Calculated properties

DFT (r2SCAN) predicts that Co3AuSn2 [P-3m1] has a cell parameter a of 4.350 Å, a unit-cell edge length c of 5.402 Å, a ρ of 11.47 g/cc, a mean NN distance of 2.620 Å and a smallest interatomic separation of 2.580 Å.
DFT (r2SCAN) predicts that a Hg-for-Zn substitution in monoclinic ZnCa5O6 [C2/m] (1 in every 4 substituted) has a cell parameter a of 5.798 Å, a cell parameter along the b axis of 10.05 Å, a unit-cell edge length c of 5.792 Å, a mean dopant-site bond length (CN = 6) of 2.454 Å and a change in average atomic volume of 1.520 %.
r2SCAN+rVV10 gives a Cr-for-Mo substitution (site 2 of 2) in hexagonal VMo3Se8 [P-6m2] (1 in every 9 substituted) (remark: doubtful) a cell parameter a of 3.316 Å, a unit-cell edge length c of 25.96 Å, a mean dopant-site bond length (CN = 6) of 2.466 Å and a change in average atomic volume of -0.302 %.
DFT (r2SCAN) gives stannite SnCdCu2Te4 a cell parameter a of 6.254 Å and a unit-cell edge length c of 12.38 Å. In the lab, SnCdCu2Te4 (I-42m) shows a = 6.198, c = 12.256 Å (powder).
DFT (r2SCAN) gives orthorhombic Ir5Ti [Cmmm] a cell parameter a of 3.839 Å, a cell parameter along the b axis of 11.61 Å, a unit-cell edge length c of 3.845 Å, a ρ of 19.56 g/cc, a mean NN distance of 2.706 Å and a smallest interatomic separation of 2.704 Å.
DFT-PBEsol gives Ga substituting for Cu (site 1 of 2) in Ba2Cu3O4Br2 [Fmmm] (1 in 9) a cell parameter a of 7.810 Å, a cell parameter along the b axis of 7.823 Å, a unit-cell edge length c of 14.54 Å, a mean dopant-site bond length (CN = 4) of 1.884 Å and a change in average atomic volume of 0.279 %.
DFT (r2SCAN) gives a Pb-for-Sb substitution (site 3 of 3) in monoclinic SnPt2Sb3 [Pm] (doped with 4.17% lead) a cell parameter a of 5.375 Å, a cell parameter along the b axis of 3.997 Å, a unit-cell edge length c of 6.627 Å, a mean dopant-site bond length (CN = 4) of 2.806 Å and a change in average atomic volume of 0.262 %.
DFT (r2SCAN) gives tetragonal Sn3In5Au4 [I-42m] a cell parameter a of 6.626 Å, a unit-cell edge length c of 13.25 Å, a ρ of 9.808 g/cc, a mean NN distance of 2.864 Å and an average bond length from Au to its 8 closest atoms of 2.869 Å.